Simulation summary

Experiment gives MoP (P-6m2) at ambient pressure a volume of 14.35 Å³/atom (diffraction). According to DFT-PBE, MoP (space group P-6m2) (at 10 GPa) has a volume of 13.9 Å3/atom.